Simulation summary

| Crystal | Symmetry | Functional | Result | experimental value |
|---|---|---|---|---|
| strontium indium sulfide (SrIn₂S₄) | Fddd, No. 70 | HSE06 | calculated least direct gap 3.22 eV | - |
| CsPb | C2/c, No. 15 | HSE06 | calculated least direct gap 1.16 eV | - |
| potassium pyrocarbonate (K₂C₂O₅) | P1, No. 1 | HSE06 | calculated least direct gap 7.03 eV | - |
| KBaRuH7 | P-421m | HSE06 | calculated least direct gap 3.91 eV | - |
| Hf₃Lu₂O₁₂Sc₂ | P1̄, No. 2 | PBE | calculated least direct gap 4.41 eV | - |
| S2O6I4Cl4 | P-1 | HSE06 | calculated least direct gap 2.87 eV | - |
| HgSe₂Sn | R3̄m, No. 166 | HSE06 | calculated least direct gap 0.85 eV | - |
| GeO₆SrTe | P312, No. 149 | PBE | calculated least direct gap 3.19 eV | - |
| Rb₂S₂TeTi | C2/m, No. 12 | HSEsol | calculated least direct gap 1.61 eV; density 3.54 g/cm³; energy above competing phases 64 meV/atom | - |
| AuPtSe₃ | C2/m, No. 12 | HSE06 | calculated least direct gap 1.45 eV | - |
| double perovskite strontium yttrium tantalate | - | HSE06 | calculated least direct gap 5.53 eV | optical gap 4.7 eV (at room temperature, from the onset of optical absorption) |
| sodium bismuth fluoride (NaBiF₄) | P3, No. 143 | HSE06 | calculated least direct gap 6.70 eV | - |
| Sr4Cu2Fe2O9 | C2/m | r2SCAN+rVV10 | calculated least direct gap 0.62 eV | - |
| ordered Cs₀.₅Na₀.₅AsO₃ | C2, No. 5 | HSE06 | calculated least direct gap 5.52 eV | - |
| molybdenite (molybdenum disulphide) | P6₃/mmc, No. 194 | HSE06 | calculated least direct gap 2.12 eV | - |
| TlIF6 | R3 | HSE06 | calculated least direct gap 5.61 eV | - |